{"compound": "trigonal Sc2Hf3N4", "space_group": "P-3m1, #164", "method": "Meep, on r2SCAN", "WGP extinction ratio at 365 nm [dB]": 11.6, "transmittance of the wire-grid polariser at a wavelength of 365 nm [%]": 71}
{"compound": "alpha-calcium zinc phosphate", "method": "DFT-r2SCAN", "volumetric mass density [g/cm³]": 3.64, "E_hull (compound itself excluded from the hull) [meV/atom]": -20, "energy of cohesion [eV atom⁻¹]": 5.14}
{"compound": "orthorhombic SrCa2Ag4", "space_group": "Immm, #71", "method": "DFT-r2SCAN", "formation energy [eV atom⁻¹]": -0.29}
{"compound": "CuAl2-type Ta2Ni", "system": "spin-orbit: if heavy", "method": "the Boltzmann equation for a metal (on r2SCAN's electron-phonon coupling, with PBEsol's spin-orbit correction)", "resistivity due to electron-phonon scattering at 300 K [μΩ-cm]": 47.33, "ρph(300 K) along the best-conducting direction (r2SCAN, SOC-corrected where applicable) [μΩ-cm]": 33.32, "r2SCAN electrical resistivity anisotropy ratio (max/min, including any SOC correction)": 1.80, "electron mean free path λ at 300 K (r2SCAN, with any SOC correction) [nm]": 2.8, "Drude relaxation time at 300 K (r2SCAN, with any spin-orbit correction) [fs]": 7.5, "r2SCAN resistivity of a square wire of width 8 nm at 300 K, including any spin-orbit correction [μΩ-cm]": 40.3}
{"compound": "SrTa2N3", "space_group": "P63/mcm", "system": "(10-10) surface", "method": "DFT-r2SCAN", "γ_surf [J m-2]": 0.65}
{"compound": "hexagonal Mg2Ni3Zn", "space_group": "P6_3/mmc, #194", "method": "DFT-r2SCAN", "hyperbolic bandwidth [eV]": 0.00, "C*": 16, "CIELAB lightness": 82, "CIELAB a*": 1, "CIELAB b*": 16, "minimum plasma energy over polarizations [eV]": 3.70}
{"compound": "tetragonal Sr8Bi4H2O", "space_group": "I4/mmm, #139", "method": "DFT-HSE06", "theoretical bandgap [eV]": 1.50}
{"compound": "trigonal NaNiIO6", "space_group": "P312, #149", "method": "r2SCAN+U", "cell volume per atom [Å³/atom]": 12.2}
{"compound": "GdBi", "space_group": "P4/mmm", "method": "DFT-r2SCAN", "volumetric mass density [g/cm³]": 10.32, "E_hull (compound itself excluded from the hull) [meV/atom]": 317, "energy of cohesion [eV atom⁻¹]": 3.92, "total density of states (TDOS) at EF [per eV per atom]": 0.82}
{"compound": "Mn5Al", "space_group": "C2/m", "system": "wavelength: 633, thickness: 10", "method": "r2SCAN, for the best-conducting or the mean polarisation", "remark": "above a zero of ε1 at 1.47 eV that is too damped to count", "lowest plasmon resonance energy (max-conductivity or avg. polarization) [eV]": 15.11}
{"compound": "monoclinic AgZnInTe3", "space_group": "Cm, #8", "method": "DFT-HSE06", "min[E_CB2(k) − E_CB1(k)] for k near the CBM (HSE06, up to 5 eV) [eV]": 1.54}
{"compound": "Nb3SiC", "space_group": "Cmcm", "system": "compare: mixture", "method": "PBEsol against the same mixture relaxed again", "E(compound) − E(competing-phase mixture) in PBEsol [meV/atom]": -11}
{"compound": "CuFeO3", "space_group": "R-3", "method": "Boltzmann equation in the hybrid HSE06", "remark": "without scattering by spins", "κL anisotropy (max/min) at 300 K from the HSE06 phonon BTE": 1.02, "lowest principal lattice thermal conductivity (LTC) at 300 K from an HSE06 phonon BTE calculation [W/(m K)]": 14.70, "average lattice thermal conductivity at 300 K from the Boltzmann transport equation (HSE06) [W/(m K)]": 14.81}
{"compound": "tetragonal K2AlF5 (potassium pentafluoroaluminate)", "space_group": "P4/mmm, #123", "method": "DFT-r2SCAN", "cell volume per atom [Å³/atom]": 16.0, "measured": "volume 16.45 Å³/atom (diffraction)"}
{"compound": "RhSbSe", "space_group": "P213", "method": "DFT-HSE06", "theoretical smallest direct gap [eV]": 1.53}
{"compound": "orthorhombic LaGaBiSb(150)", "space_group": "C222_1, #20", "method": "r2SCAN+rVV10", "γ_surf [J m-2]": 0.79}